Simulation summary

## ordered GaP0.2As0.8 (R3m), +0.5% biaxial strain in the (0001) plane
SevenNet-l3i5 (machine-learned potential) results
volume: 23.3 Å³ per atom

## La3Si2 (P4/mbm), at 2 GPa
DFT-LDA results
change in volume: -2.800 %

## WGeSi2O8 (C2/m), +1% uniaxial strain along [010]
GGA-PBEsol results
energy relative to the unstrained cell: 1.074 meV/atom
uniaxial stress, positive in tension: 4.014 GPa

## ZrAg (R-3m)
DFT-LDA results
bulk modulus: 117 GPa

## Sn2SeTe, sheet, +3% biaxial strain in its plane
r²SCAN results
mean electron mass: 0.13 electron masses

## Al3P2As (I-4m2)
PET-OMat-S (machine-learned potential) results
remark: without LO-TO splitting
top optical phonon: 432 cm⁻¹

## Cu3ZnV8O16 (C2)
PBE+U results
lattice constant a: 8.530 Å
lattice constant b: 8.625 Å
lattice constant c: 8.472 Å
β of the conventional cell: 90.30 °

## CuAlTi2O6 (R3), -2.25% biaxial strain in the (0001) plane, other dimensions held
HSE results
calculated band gap: 2.20 eV

## BiSbTe3 (R3m), -0.75% uniaxial strain along [1-100]
PBE+D3(BJ) results
volume: 32.4 Å³ per atom

## ordered K0.5Na0.5TaO3 (P4/mmm)
LAK results
remark: doubtful: it includes the strain energy of another functional's geometry
energy of formation: -3.01 eV per atom

## InS (R3m)
PBE+D3(BJ) results
density: 4.652 g/cm³
mean distance to the nearest neighbour: 2.534 Å
lattice constant a: 3.883 Å
lattice constant c: 24.10 Å
mean distance from the S site to its 3 nearest neighbours: 2.534 Å
lab value: InS (Pnnm): density 5.18 g/cm³

## 3R-TaSe2 (R3m)
r2SCAN+D3(BJ) results
lattice constant a: 3.450 Å
lattice constant c: 19.30 Å
density: 8.487 g/cm³
mean distance to the nearest neighbour: 2.593 Å
shortest distance from Ta to another atom: 2.592 Å
lab value: a = 3.431, c = 19.121 Å (3-layer polytype, 3 K, neutron powder diffraction), density 8.6 g/cm³ (3R)

## ordered ZnSn0.5Ge0.5O3 (R3), +1.5% biaxial strain in the (0001) plane
r²SCAN results
mean electron mass: 0.20 electron masses

## TiSi2GeO8 (P-1), at 8 GPa
GGA-PBEsol results
hole mass (harmonic mean over directions): 1.419 m_e

## MoNb7N8 (P2/m)
WC results
volume: 10.6 Å³ per atom

## wurtzite BAs (P63mc)
B3LYP results
calculated smallest direct gap: 3.502 eV
lab value: BAs (F-43m): smallest direct gap 4.12 eV (298 K, ellipsometry)